niobium gallium carbide MAX phase [P6_3/mmc, #194], +1.6% biaxial strain in the (10-10) plane
functional: PBEsol
remark: without LO-TO splitting
highest-frequency Γ mode without LO–TO splitting: 660 1/cm

tetragonal Sc2Se [I4/mmm, #139], on the lattice of Sc2Te
functional: PBEsol
remark: without LO-TO splitting
highest-frequency Γ mode without LO–TO splitting: 278 1/cm

rhombohedral Sc2GeS4 [R-3m, #166]
functional: LDA
remark: without LO-TO splitting
highest-frequency Γ mode without LO–TO splitting: 383 1/cm

orthorhombic InZnLa2 [Pmm2, #25]
functional: PET-MAD-S 1.6 (machine-learned potential)
remark: without LO-TO splitting
highest-frequency Γ mode without LO–TO splitting: 144 1/cm

Pb3MgSe2Te2 [R3m]
functional: GFN1-xTB (tight binding)
remark: without LO-TO splitting
highest-frequency Γ mode without LO–TO splitting: 222 1/cm

tetragonal SnAlAgS4 [I-4, #82], +0.8% biaxial strain in the (001) plane
functional: PBEsol
remark: without LO-TO splitting
highest-frequency Γ mode without LO–TO splitting: 441 1/cm

Li2O [Pnma], -0.5% uniaxial strain along [010]
functional: r2SCAN+D4
remark: without LO-TO splitting
highest-frequency Γ mode without LO–TO splitting: 694 1/cm
experiment: unstrained Li2O (antifluorite, Fm-3m): highest zone-centre phonon 520 cm⁻¹ (powder, Raman spectroscopy)

rhombohedral Al4Ag [R-3m, #166], -1% uniaxial strain along [11-20]
functional: PBEsol
remark: without LO-TO splitting
highest-frequency Γ mode without LO–TO splitting: 328 1/cm